DFT results

K₃Ta₂AsS₁₁ [Cc, monoclinic] was studied in GGA-PBE, where its volume equals 26.8 Å³/atom. In the lab, K3Ta2AsS11 (Cc) shows a volume of 24.22 Å³/atom (100 K, diffraction).
B2 CsBr was studied in MS2, where its formation energy equals -1.88 eV/atom. Experimentally, it has a formation enthalpy of -400 kJ/mol (298 K).
Within SCAN, Na₂Ti₂Sb₂O [I4/mmm, tetragonal] is found to have a lattice constant a of 4.153 Å and a lattice constant c of 16.412 Å. Experiment gives Na2Ti2Sb2O (I4/mmm) a = 4.153, c = 16.56 Å (diffraction).
Within PBE0, perovskite KNiF₃ is found to have a lattice constant a of 4.028 Å. In experiments on it, a = 4.015 Å (cubic perovskite).
Within rVV10, GdMnO₃ [Pnma, orthorhombic] is found to have a computed band gap of 0.58 eV. As measured, GdMnO3 (Pnma) has a band gap of 1.2 eV (UV-visible absorption).
BaY₂CuO₅ [Pnma, orthorhombic] was studied in r²SCAN, where its cohesive energy equals 6.14 eV per atom.
Within QSGW, M'-type YTaO₄ (geometry optimized with r2SCAN) is found to have a computed least direct gap of 7.94 eV. As measured, YTaO4 (C2/c) has a band gap of 5.0 eV (transmittance).
Within optB88-vdW, perovskite KMgF₃ [Pm3̄m, cubic] is found to have a volume of 12.8 Å³/atom. As measured, it has a volume of 12.70 Å³/atom (diffraction).
Within SCAN, CaSnO3 [Pnma] is found to have a lattice constant a of 5.675 Å, a lattice constant b of 7.887 Å and a lattice constant c of 5.502 Å. As measured, CaSnO3 (Pnma) has a = 3.92 Å (perovskite, on the paper's own axes).
CsCl-type ZrCo was studied in RPBE, where its formation energy equals -0.30 eV/atom. When ZrCo (Pm-3m) is measured, the formation enthalpy is -0.371 eV/atom (298 K, direct synthesis calorimetry).
Within r2SCANh, Tl₂O₃ [Ia3̄, cubic] is found to have a formation energy of -0.75 eV/atom. Measurements on Tl2O3 (Ia-3) find a formation enthalpy of -390.4 kJ/mol (cubic, 298 K).
Within r²SCAN, BaV₂O₆·H₂O [P2₁2₁2₁, orthorhombic] is found to have a formation energy of -2.41 eV/atom.
Cs2HgCl4 [Pnma] was studied in r2SCAN+D4, where its lattice constant a equals 9.912 Å, its lattice constant b equals 7.504 Å and its lattice constant c equals 13.446 Å. In experiments on it, a = 9.773, b = 7.528, c = 13.373 Å (diffraction, on the paper's own axes).
Within vdW-DF3-opt2, cubic KCoF₃ is found to have a lattice constant a of 4.053 Å. In experiments on it, a = 4.071 Å (cubic perovskite, X-ray diffraction).
Within AM05, chalcopyrite AgInTe₂ is found to have a lattice constant a of 6.446 Å and a lattice constant c of 12.852 Å. Experiment gives it a = 6.443, c = 12.636 Å.
ZnTe [F-43m] was studied in rev-vdW-DF2, where its volume equals 28.9 Å³/atom. Measurements on it find a volume of 28.22 Å³/atom (diffraction).
paramelaconite (Cu₄O₃) was studied in r2SCAN+rVV10, where its spin moment of Cu equals 0.57 μB. Experimentally, it has an ordered moment of 0.46 μB (single crystal, for Cu, single-crystal neutron diffraction).
Within vdW-DF2, MnGa₄ [Im3̄m, cubic] is found to have a volume of 19.6 Å³/atom.
Within an optimally tuned hybrid with spin-orbit coupling, Na₂SrGeS₄ [R3c, rhombohedral] (geometry optimized with r2SCAN) is found to have a computed least direct gap of 4.83 eV. In the lab, it shows a band gap of 3.8 eV (powder, optical absorption edge).
Within r2SCAN+D4, Bi₂MnTe₄ [R3̄m, rhombohedral] is found to have an isotropic shear modulus of 17.4 GPa, an isotropic Young's modulus of 43.8 GPa, an isotropic Poisson's ratio of 0.256, an elastic constant C11 of 68.8 GPa, an elastic constant C12 of 22.7 GPa and an elastic constant C13 of 17.3 GPa.
tetragonal TlInSe₂ [I4/mcm, tetragonal] was studied in revTPSS, where its bulk modulus equals 28 GPa.
bcc Ba was studied in GGA-PBEsol, where its lattice constant a equals 4.881 Å. As measured, it has a = 5.01 Å (bcc, 298 K).
zinc blende CdTe [F4̄3m, cubic] was studied in GGA-PBE, where its lattice constant a equals 6.618 Å. As measured, it has a = 6.481 Å (zincblende, 300 K).
CsLiSO₄ [Pnma, orthorhombic] was studied in DFT-LDA, where its formation energy equals -2.21 eV/atom.
Within r2SCAN-L, B19 TiPd [Pmma, orthorhombic] is found to have a lattice constant a of 4.588 Å, a lattice constant b of 2.792 Å and a lattice constant c of 4.887 Å. As measured, it has a = 4.56 Å (powder, X-ray diffraction, on the paper's own axes).
B20 FeSi was studied in GGA-PBE, where its volume equals 11.0 Å³/atom.
tetragonal KHF₂ was studied in r2SCAN+D3, where its highest phonon at Γ with LO-TO splitting equals 1713 cm⁻¹.
YRh2 [Fd-3m] was studied in LAK, where its formation energy equals -0.72 eV/atom. Experiment gives it a formation enthalpy of -196 kJ/mol (by direct-synthesis calorimetry).
Within RPBE, K₂CrO₄ [Pnma, orthorhombic] (remark: it relaxed far from the starting structure; the highest of several in any direction) is found to have a LO phonon at Γ of 933 cm⁻¹.
CsCl-type TlBr [Pm-3m] was studied in BLYP, where its longitudinal speed of sound equals 1.80 km/s, its transverse speed of sound equals 0.786 km/s and its Debye temperature equals 70.8 K. Experiment gives TlBr (Pm-3m) a longitudinal speed of sound of 2.133 km/s (CsCl type, single crystal, 293 K, Hill average of single-crystal constants, ultrasonic pulse), a transverse speed of sound of 1.096 km/s (CsCl type, single crystal, 298 K, Hill average of single-crystal constants, ultrasonic pulse) and a Debye temperature of 115.6 K (CsCl type, single crystal, 298 K, from elastic constants, Hill average of single-crystal constants, ultrasonic pulse).
half-Heusler TiCoSb was studied in OFR2, where its isotropic shear modulus equals 82.9 GPa, its isotropic Young's modulus equals 211 GPa, its isotropic Poisson's ratio equals 0.274, its elastic constant C11 equals 287 GPa, its elastic constant C12 equals 90.2 GPa and its elastic constant C13 equals 90.2 GPa. Experiment gives it a Young's modulus of 196 GPa (half-Heusler, polycrystal, spark plasma sintered, PEM).
Mn₃Sn [P6₃/mmc, hexagonal] was studied in revPBE+D3, where its formation energy equals 0.02 eV/atom.